[DFT-r2SCAN] BaLaCuTe3 in #63: theoretical density = 5.90 g/cm³, decomposition energy (negative if stable) = -16 meV atom⁻¹, E_coh = 4.31 eV/atom
[DFT-r2SCAN] Mn2Ni5Ge in #123, (113) surface plane: surface energy γ = 1.9 J/m²
[r2SCAN+rVV10] AgCd2InS4 in #8, (001) surface plane (remark: may be polar): surface energy γ = 0.6 J/m²
[DFT-r2SCAN] pyrophanite (MnTiO3) in R-3: site magnetic moment (max.) = 4.05 μ_B, μ0M = 0.00 T, FM stabilisation energy against the most favourable competing order = -46 meV per magnetic atom [expt.: ordered moment = 4.55 μB (for Mn, at 4.2 K, by neutron diffraction)]